Computed values

Task: estimate the AM05 result for tetragonal Al2GaInSb4 in P-4m2, no. 115.
Answer: calculated band gap 0.5 eV

Task: estimate the DFT (PBE) result for tetragonal PdFe2Ru in P4/mmm, no. 123 (remark: not the ground state).
Answer: calculated band gap 0.0 eV

Q: What does DFT-LDA give for trigonal In8TeS3Se4 in P3m1, no. 156 (remark: doubtful: the gap is so narrow that the bands may be crossed or inverted)?
A: The calculated band gap is 0.0 eV.

Task: estimate the revPBE result for trigonal CdGeNAs in P3m1, no. 156 (under 2 GPa pressure).
Answer: calculated band gap 0.0 eV

Task: estimate the DFT-LDA result for tetragonal BiCdSrF in P4/nmm, no. 129.
Answer: calculated band gap 0.6 eV

Task: estimate the HSE06@PBE result for α-Ga4GeO8 (under 3 GPa pressure).
Answer: calculated band gap 3.9 eV

Q: What does GFN1-xTB (tight binding) give for trigonal WTiS3Se in P3m1, no. 156?
A: The calculated band gap is 0.0 eV.

Task: estimate the HSE06@PBE result for a sheet of GeSe (-1% biaxial strain in its plane).
Answer: calculated band gap 1.1 eV

Q: What does DFT (PBE) give for tetragonal Zr2Ba3S4Te3 in I4mm, no. 107?
A: The calculated band gap is 0.0 eV.

Task: estimate the DFT (PBE) result for orthorhombic Ti2NbVSi4 in Pmmm, no. 47 (under 2.5 GPa pressure).
Answer: calculated band gap 0.0 eV

Q: What does HSE06@PBE give for tetragonal CdSnO2 in P4mm, no. 99?
A: The calculated band gap is 1.1 eV.

Task: estimate the DFT (PBEsol) result for cubic sodium hexafluoroarsenate (using the NaPF6 cell parameters).
Answer: calculated band gap 5.4 eV

Task: estimate the r2SCAN+rVV10 result for Mg6LuSc in P-6m2.
Answer: calculated band gap 0.0 eV

Task: estimate the HSE06 hybrid DFT result for PbZnTe2 in P-6m2.
Answer: calculated band gap 0.8 eV

Task: estimate the LDA+SOC result for tetragonal Pt3W in I4/mmm, no. 139.
Answer: calculated band gap 0.0 eV

Measurements on BeTe (F-43m) find a band gap of 2.8 eV.
Q: What does rSCAN give for BeTe in F-43m?
A: The calculated band gap is 2.3 eV.

Q: What does HSE06 hybrid DFT give for Cu3Bi in Fm-3m?
A: The calculated band gap is 0.0 eV.

Task: estimate the vdW-DF-cx result for a 2D sheet of Pt2SnS2Te3Se.
Answer: calculated band gap 1.2 eV

Q: What does DFT-LDA give for tetragonal Fe2VTi in P4/mmm, no. 123 (+3.6% [001] uniaxial strain, lateral dimensions fixed)?
A: The calculated band gap is 0.0 eV.

Q: What does HSE06@PBE give for rhombohedral GaAlIn2O6 in R3, no. 146?
A: The calculated band gap is 3.5 eV.

In the lab, ScNbO4 (monoclinic wolframite-type, P2/c) shows a band gap of 4.8 eV (powder, UV-vis diffuse reflectance).
Task: estimate the HSE06 hybrid DFT result for tetragonal ScNbO4 (scandium niobate) in P-4m2, no. 115.
Answer: calculated band gap 3.3 eV

Task: estimate the DFT (PBE) result for rhombohedral Pb3BaS2Se2 in R-3m, no. 166 (using the SrPb3S2Se2 cell parameters).
Answer: calculated band gap 0.8 eV

Task: estimate the DFT (PBEsol) result for Zr4CSb4 in I4/mmm (on the lattice of Zr4CAs4).
Answer: calculated band gap 0.0 eV

Q: What does mBJ give for cubic GaCsO2 in Fd-3m, no. 227 (under 10 GPa pressure)?
A: The calculated band gap is 5.7 eV.